compound, space group, method, volume [Å3/atom], experiment
IrGa2, "Fddd, #70", r²SCAN+rVV10, 16.0, IrGa2 (Cmcm): volume 15.32 Å³/atom (diffraction)
AgZnInSe3, C2221, r²SCAN+rVV10, 25.7, -